Compound & Symmetry & Case & experiment & Method & Remark & Result \\
\hline
LiVP3O10H & C2 & - & - & GGA-PBEsol & - & magnetic moment 0.12 μB per atom \\
WO3 & Cmcm & - & WO3 (P21/c): volume 13.22 Å³/atom (diffraction) & MACE-MPA-0 (machine-learned potential) & - & volume 14.5 Å³ per atom \\
Ga2SeS & - & 2D slab, -1% biaxial strain in its plane & - & r2SCAN meta-GGA & doubtful & electron affinity 3.68 eV \\
PbSnSe2 & Pmm2 & - & - & GGA-PBE & without LO-TO splitting & highest zone-center phonon 91 cm⁻¹ \\
BaCO3 & C2/m & - & BaCO3 (Pnma): volume 15.19 Å³/atom (diffraction) & GGA-PBEsol & - & volume 15.6 Å³ per atom \\
HfTiSe4 & Pmmn & at 5 GPa & - & GGA-PBE & - & volume 22.6 Å³ per atom \\
InGaO3 & I4/mcm & at 3 GPa & InGaO3 (β-Ga2O3 type, C2/m) at ambient pressure: band gap 3.3 eV (approximate) & GGA-PBEsol & - & theoretical band gap 0.51 eV \\
Pb2TiSnO6 & Fm-3m & - & - & GGA-PBE & doubtful & hole mass (harmonic mean over directions) 1.530 m_e \\
Cd2AgIn & F-43m & - & - & vdW-DF-C09 & - & volume 20.4 Å³ per atom \\
hexagonal Ni3N & - & +2% biaxial strain in the (0001) plane & - & GGA-PBE & - & theoretical band gap 0.00 eV \\
KLaSn2Se6 & P4/mmm & - & - & PET-OMat-S (machine-learned potential) & - & shear modulus (Hill average) 7.62 GPa; Young's modulus (Hill average) 21.57 GPa; elastic constant C11 50.23 GPa; elastic constant C12 48.39 GPa; elastic constant C13 28.55 GPa; elastic constant C33 75.06 GPa \\
ScCuOTe & Pmm2 & - & - & MS2 & doubtful: it includes the strain energy of another functional's geometry & formation energy -1.40 eV per atom \\
WMoSeTe3 & P3m1 & - & - & HSE06@PBE & - & theoretical smallest direct gap 1.535 eV \\
TiO2 & P3221 & -1.2% biaxial strain in the (11-20) plane & unstrained TiO2 (P42/mnm): volume 10.39 Å³/atom (300 K, diffraction) & PET-OMAD-S (machine-learned potential) & - & volume 19.2 Å³ per atom \\
B3N2P & Cm & -1.2% uniaxial strain along [010] & - & MACE-MPA-0+D3(BJ) (machine-learned potential) & doubtful: it relaxed to a cell whose proportions differ from the given one's by over 8% & energy relative to the unstrained cell 0.993 meV/atom; uniaxial stress, positive in tension -3.526 GPa \\
Cs2GeI6 & Fm-3m & -1.2% uniaxial strain along [110] & - & SevenNet-0 (machine-learned potential) & - & volume 45.3 Å³ per atom \\
CdSe & P63mc & on the lattice of CdS & unstrained CdSe (P63mc): band gap 1.7 eV (bulk) & GGA-PBEsol & - & theoretical band gap 0.81 eV \\
HfZr3S8 & Cmmm & - & - & GGA-PBEsol & - & volume 19.5 Å³ per atom \\
GeSi3O8 & P3 & -0.8% uniaxial strain along [0001] & - & GGA-PBEsol & - & lattice constant a 5.083 Å; lattice constant c 8.685 Å; density 2.434 g/cm³; mean distance to the nearest neighbour 1.623 Å; shortest distance from O to its first shell of neighbours 1.603 Å; longest distance from O to its first shell of neighbours 1.739 Å \\
LaNiSnH2 & P63/mmc & -3% uniaxial strain along [0001] & - & GGA-PBE & - & volume 14.7 Å³ per atom \\
ZnAl2ZrN4 & Pm & - & - & GGA-PBEsol & - & shortest distance from Zn to its first shell of neighbours 2.008 Å; longest distance from Zn to its first shell of neighbours 2.037 Å \\
TaNbN2 & Pmmn & - & - & GGA-PBE & - & density of states within about 0.2 eV of the Fermi level 0.429 states/eV per atom \\
HfNF & F-43m & - & - & GGA-PBE & - & electron effective mass 1.15 electron masses \\
TaO2F & P42/mmc & -3% biaxial strain in the (001) plane & unstrained TaO2F (perovskite-type with empty A site, Pm-3m): band gap 4.1 eV (powder, diffuse reflectance) & GGA-PBE & - & theoretical smallest direct gap 2.675 eV \\